Computed values

compound  space group  case  measured  theory  result
BaCaFeN2  C2/m  -  -  r²SCAN  volumetric mass density 4.41 g/cc; energy above the lowest-energy combination of other phases 21 meV atom⁻¹; atomization energy per atom 4.43 eV atom⁻¹
K2Pb2S3  I213  -  -  r2SCAN+rVV10  volume 29.8 Å^3/atom
CaZrGeO5  P-1  -  -  r²SCAN  volumetric mass density 4.43 g/cc; energy above the lowest-energy combination of other phases 10 meV atom⁻¹; atomization energy per atom 6.21 eV atom⁻¹
CdCN2  R3m  -  -  r2SCAN+rVV10  magnetic moment per atom 0.00 Bohr magnetons per atom
SrGeN2  P212121  -  -  r²SCAN  volumetric mass density 5.46 g/cc; energy above the lowest-energy combination of other phases 20 meV atom⁻¹; atomization energy per atom 4.53 eV atom⁻¹
YMoSbO6  P-421m  -  -  r2SCAN+rVV10  formation energy -2.50 eV atom⁻¹
CsSnBi  Imm2  -  -  PBE0  formation energy -0.33 eV atom⁻¹
2H-MoTe2  P63/mmc  -  density 7.7 g/cm³  r²SCAN  volumetric mass density 7.20 g/cc
CoOsTaO6  P42nm  -  -  r²SCAN  maximum local magnetic moment 2.40 μ_B; volume magnetization μ0M 0.00 T
AlBN2  Pna21  -  -  r²SCAN  compression modulus 279 GPa
CuPtSbSe3  P21  -  -  r²SCAN  volume 20.6 Å^3/atom
Hf2ON2  P-3m1  -  -  r²SCAN  formation energy -2.31 eV atom⁻¹
BiCuCl4  I41/a  -  -  r²SCAN  volume 23.3 Å^3/atom
ScCo3B2  P6/mmm  double counting: fixed, kelvin: 600  -  PBEsol+DMFT at 600 K with a fixed double counting, paramagnetic  charge gap of the paramagnetic DMFT solution 0.0 eV; DMFT mass enhancement 1.3; Sommerfeld coefficient γ per formula unit from DMFT 8.8 mJ/(mol K²); maximum persistent local moment μ_loc (one Cartesian component, paramagnetic DMFT) 0.1 μ_B; largest single-axis instantaneous local moment from dynamical mean-field theory 1.41 μ_B
BaMgS2  Cmcm  -  -  G₀W₀@r2SCAN  calculated Eg,dir − Eg (G0W0, no excitonic effects) 0.14 eV
hexagonal Laves phase CaMg2  -  -  shear modulus 21.3 GPa (single crystal, Hill average of measured single-crystal elastic constants)  r²SCAN  G 23 GPa; Young's modulus 55 GPa
LiReO4  P6422  -  LiReO4 (phase not stated): formation enthalpy -253.4 kcal/mol, or -1.831 eV/atom (298 K)  PBE  formation energy -1.93 eV atom⁻¹
Rb2Mn3Se4  Ibam  -  -  r²SCAN  formation energy -1.21 eV atom⁻¹
LiMnCrF6  R3  -  LiMnCrF6 (trigonal, P321): density 3.64 g/cm³ (pycnometry)  r²SCAN  volumetric mass density 3.53 g/cc; atomization energy per atom 4.52 eV atom⁻¹
Ti2Co3Ni3  P63/mmc  -  -  r²SCAN  magnetic moment per atom 0.36 Bohr magnetons per atom
CsZnP  P63/mmc  -  -  r2SCAN+rVV10  magnetic moment per atom 0.00 Bohr magnetons per atom
CrF3  P6322  -  -  r2SCAN+U  magnetic moment per atom 0.00 Bohr magnetons per atom
Cs2Mn3S4  Ibam  -  -  HSE06  magnetic moment per atom 0.00 Bohr magnetons per atom
PrMg3Te4  P3m1  -  -  r²SCAN  volumetric mass density 4.47 g/cc; density of states at the Fermi level 0.147 per eV per atom